| formula | space group | system | experiment | method | remark | result |
|---|---|---|---|---|---|---|
| calcite-type chromium borate | - | - | - | SCAN | - | net spin moment 0.60 μB per atom |
| ordered In$_{0.5}$Ga$_{0.5}$Sb | P3m1, no. 156 | under uniaxial strain of +3% in the [1$\bar{1}$00] direction, other dimensions fixed | unstrained In0.5Ga0.5Sb (alloy, F-43m): band gap = 0.34 eV | DFT-r2SCAN | - | calculated bandgap energy 0.00 eV |
| diiron arsenide | P4/nmm, no. 129 | NM calculation | Fe2As (P4/nmm): volume = 13.10 Å³/atom (diffraction) | DFT-PBEsol | - | volume per atom 11.8 Å³/atom |
| hcp silver | P6$_{3}$/mmc, no. 194 | under biaxial strain of -2.4% in the (0001) plane | - | EAM (force field) | - | E(ε) − E(0) 13.55 meV/atom; average of the two in-plane principal stresses (tension taken as positive) -5.662 GPa |
| NbSiC2 | P3m1 | - | - | DFT-PBE | - | calculated density 4.870 g/cm3; avg. NN distance r$_{NN}$ 1.975 Å; a-axis lattice constant 3.219 Å; length of lattice vector c 11.02 Å; avg. NN distance at the Nb site (4 neighbors) 2.077 Å |
| ordered W$_{0.5}$Mo$_{0.5}$O$_{3}$ | P2$_{1}$/m, no. 11 | under biaxial strain of -1.5% in the (001) plane | - | rev-vdW-DF2 | - | volume per atom 12.7 Å³/atom |
| ZrSn$_{4}$S$_{8}$Se$_{2}$ | P3m1, no. 156 | under biaxial strain of +0.5% in the (0001) plane | - | r2SCAN+rVV10 | - | electron effective mass m* 0.60 m_e |
| As$_{4}$S$_{4}$TeSe | Imm2, no. 44 | uniaxial [100] strain of -1.5% | - | DFT (LDA) | doubtful: it relaxed to a cell whose proportions differ from the given one's by over 8% | volume per atom 23.2 Å³/atom |
| HfTaCN | P3m1, no. 156 | - | - | DFT-PBEsol | - | calculated density 13.88 g/cm3; avg. NN distance r$_{NN}$ 2.252 Å; a-axis lattice constant 3.047 Å; length of lattice vector c 5.737 Å; avg. NN distance at the Ta site (6 neighbors) 2.241 Å |
| BaCaMg$_{4}$As$_{4}$ | P2/m, no. 10 | - | - | PET-OMAD-S (machine-learned potential) | - | G$_{H}$ 32.47 GPa; E$_{VRH}$ 79.44 GPa; Poisson's ratio (Voigt–Reuss–Hill average) 0.223; longitudinal wave speed c$_{L}$ in a polycrystal 4.869 km/s; aggregate shear-wave velocity V$_{S}$ 2.906 km/s; θ$_{D}$^el 328.4 K |
| AgScF4 | R-3m | - | - | DFT-HSE06 | - | calculated bandgap energy 4.49 eV |
| PtSe2 | - | sheet, +4.8% biaxial strain in its plane | - | DFT-HSE06 | doubtful: the k-points may have missed a band edge, or a crossing of bands | ionization potential 6.12 eV |
| Au | Fm-3m | - | bulk modulus = 173.2 GPa (298 K, isothermal) | revPBE | - | bulk modulus B 126 GPa |
| Ba$_{4}$HfO$_{6}$ | R$\bar{3}$c, no. 167 | uniaxial [0001] strain of +1.5% | - | SevenNet-l3i5 (machine-learned potential) | - | volume per atom 19.1 Å³/atom |
| PbGe$_{2}$SiO$_{8}$ | Pmmm, no. 47 | at the lattice parameters of SnGe$_{2}$SiO$_{8}$ | - | DFT-r2SCAN | - | calculated bandgap energy 1.67 eV |
| Y$_{2}$PTe$_{2}$S | P$\bar{3}$m1, no. 164 | - | - | DFT-r2SCAN | - | volume per atom 24.7 Å³/atom |
| PbFCl | F-43m | - | PbFCl (P4/nmm): volume = 20.40 Å³/atom (diffraction) | DFT-PBE | - | volume per atom 24.1 Å³/atom |
| ZrWMo$_{2}$S$_{8}$ | Pmm2, no. 25 | - | - | GFN1-xTB (tight binding) | doubtful: it relaxed to a cell whose proportions differ from the given one's by over 8% | electronic density of states near the Fermi level (within about 0.4 eV) 0.334 states/eV per atom; G$_{H}$ 22.92 GPa; E$_{VRH}$ 60.29 GPa; Poisson's ratio (Voigt–Reuss–Hill average) 0.315 |
| TiSi$_{2}$O$_{6}$ | C222, no. 21 | at the lattice parameters of GeSi$_{2}$O$_{6}$ | - | DFT-HSE06 | - | calculated bandgap energy 6.40 eV |
| WTiSi2 | Pmm2 | - | - | PET-MAD-S 1.6 (machine-learned potential) | - | volume per atom 14.5 Å³/atom |
| Sr3NAs | Pnma | - | - | PW91 | - | harmonic average of the effective mass of holes over crystal directions 0.445 m_e |
| 2H delafossite copper gallium oxide | - | - | CuGaO2 (R-3m): volume = 11.32 Å³/atom (diffraction) | r2SCAN+D3(BJ) | - | volume per atom 10.8 Å³/atom |
| HgZn4Se4Te | Imm2 | -1.2% biaxial strain in the (001) plane | - | DFT-PBE | - | longest Te bond length in the first coordination shell 2.632 Å; out-of-plane strain ε$_{⊥}$ for the (001) orientation 1.413 % |
| Mg3CdZn2O6 | P3m1 | +0.5% uniaxial strain along [11-20] | - | DFT-PBE | - | harmonic average of the effective mass of holes over crystal directions 0.826 m_e; E(ε) − E(0) 0.086 meV/atom; longitudinal stress in uniaxial tension (+) or compression (−) 0.531 GPa |
| Y$_{2}$InGaO$_{6}$ | R3, no. 146 | - | - | DFT-PBEsol | - | C33 212.1 GPa; C44 61.95 GPa; harmonic average of the effective mass of holes over crystal directions 1.820 m_e |
| TiNbMo$_{2}$ | Fm$\bar{3}$m, no. 225 | - | - | DFT-PBE | - | bulk modulus B 193 GPa |
| FeCo2NiB2 | Cm | - | - | DFT (LDA) | - | electronic density of states near the Fermi level (within about 0.2 eV) 1.109 states/eV per atom; spin polarization near the Fermi level -42.58 %; highest spin magnetic moment among all atomic sites 1.667 μ_B |
| HfRhGe | P-62m | -3% biaxial strain in the (0001) plane, other dimensions held | - | PET-OMat-S (machine-learned potential) | - | E(ε) − E(0) 37.06 meV/atom; average of the two in-plane principal stresses (tension taken as positive) -12.87 GPa |
| SnGeSi$_{2}$O$_{8}$ | P3, no. 143 | under biaxial strain of +1.6% in the (0001) plane | - | HSE06@PBE | - | calculated bandgap energy 5.33 eV |
| 2H-silicon carbide | P6$_{3}$mc, no. 186 | wurtzite-type initial configuration | volume = 10.34 Å³/atom (diffraction) | DFT (LDA) | - | volume per atom 10.2 Å³/atom |
| Zn3SSeTe | P3m1 | - | - | B3LYP | - | calculated bandgap energy 1.57 eV |
| Ni$_{4}$Ta$_{4}$Ge$_{7}$ | I4/mmm, no. 139 | - | - | DFT-PBE | - | highest spin magnetic moment among all atomic sites 0.000 μ_B |